First-principles data

1. Zr3Hf2CN4 (space group No. 166), +1% biaxial strain in the (0001) plane: TPSS theoretical bandgap 0.00 eV
2. orthorhombic TiLa2O5: r2SCAN0 theoretical bandgap 6.12 eV
3. Zr2GeSiO8 (space group No. 82), -1.5% biaxial strain in the (110) plane: HSE06@PBE theoretical bandgap 6.05 eV
4. IrLi (space group No. 187): LDA (VWN) theoretical bandgap 0.00 eV
5. WTiSe5 (space group No. 31), at 2.5 GPa: RPBE theoretical bandgap 0.31 eV
6. ordered InAs0.5Sb0.5 (space group No. 115): optB88-vdW theoretical bandgap 0.00 eV; vs experimental value: InAs0.5Sb0.5 (alloy, zinc blende, F-43m): band gap 0.11 eV (film, 5 K, magneto-infrared transmission)
7. ordered Mg0.625Cd0.375S (space group No. 16), -1% uniaxial strain along [100]: HSE06@PBE theoretical bandgap 3.43 eV
8. CaHCl (space group No. 129): GW (G0W0@LDA) theoretical bandgap 6.19 eV
9. SnWO5 (space group I4mm), at 1.5 GPa: DFT (LDA) theoretical bandgap 2.02 eV
10. HfAsI (space group No. 156), +1% biaxial strain in the (0001) plane: DFT (LDA) theoretical bandgap 1.18 eV
11. TiZrPb2O6 (space group No. 225): DFT-PBEsol theoretical bandgap 2.32 eV
12. B3 AlP, +3% uniaxial strain along [001], other dimensions held: HSE06@PBE theoretical bandgap 2.25 eV; vs experimental value: unstrained AlP (F-43m): band gap 2.45 eV (300 K, indirect)
13. CSi7 (space group No. 215): DFT-r2SCAN theoretical bandgap 0.00 eV
14. CsCl-type CsH (space group Pm-3m): DFT-r2SCAN theoretical bandgap 3.10 eV; vs experimental value: CsH (Fm-3m): band gap 4.4 eV (at zero pressure)
15. TiLaKO4 (space group No. 129), +2% biaxial strain in the (001) plane: DFT-HSE06 theoretical bandgap 3.96 eV; vs experimental value: unstrained TiLaKO4 (P4/nmm): band gap 4.09 eV (powder)
16. MnZnS2 (space group No. 160): DFT (LDA) (remark: not the ground state) theoretical bandgap 0.00 eV
17. HfO2 (space group No. 29), -1% uniaxial strain along [100]: DFT-PBE theoretical bandgap 4.34 eV; vs experimental value: HfO2 (phase not stated): band gap 5.6 eV (approximate, gate dielectric)
18. Ni3PtGeSi3 (space group No. 6), -1.5% uniaxial strain along [001]: DFT (LDA) theoretical bandgap 0.00 eV
19. AlGa4InN6 (space group No. 156): PBE0@PBE theoretical bandgap 2.49 eV
20. TiSnMg2O6 (space group No. 25): DFT (LDA) theoretical bandgap 2.41 eV
21. VOF3 (space group No. 30), +0.75% biaxial strain in the (100) plane: DFT-PBE theoretical bandgap 2.19 eV
22. NbOCl3 (space group No. 136), at 4.5 GPa: rSCAN theoretical bandgap 2.54 eV
23. 2H-InCuO2 (space group No. 194), +1.6% biaxial strain in the (11-20) plane, other dimensions held: DFT-PBEsol theoretical bandgap 0.00 eV
24. Ge9Si (space group I-4m2), +0.75% shear strain between [100] and [001]: DFT-PBE theoretical bandgap 0.00 eV
25. rock-salt CdS (space group Fm-3m): AM05 theoretical bandgap 0.16 eV; vs experimental value: CdS (phase not stated): band gap 2.4 eV (bulk macrocrystals)
26. hexagonal LiIO3: GW (G0W0@PBE) theoretical bandgap 5.44 eV; vs experimental value: band gap 4.37 eV (room-temperature experimental gap)
27. Mg3CTe (space group Pm-3m): PBEsol+D3(BJ) theoretical bandgap 0.91 eV
28. MoW2Si6 (space group No. 21), -0.75% uniaxial strain along [100]: DFT (LDA) theoretical bandgap 0.00 eV
29. Ca3NCl3 (space group No. 221), at 1 GPa: HSE06@PBE theoretical bandgap 2.74 eV
30. Al7Ag (space group No. 47): DFT-PBEsol theoretical bandgap 0.00 eV
31. ordered In1.5Ga0.5O3 (space group No. 146): r2SCAN+D3(BJ)-ATM theoretical bandgap 2.09 eV
32. cubic TaBiBa2O6 (space group No. 225): HSE06@PBE theoretical bandgap 3.78 eV; vs experimental value: TaBiBa2O6 (R-3): band gap 3.2 eV (film, 40 nm, optical absorption)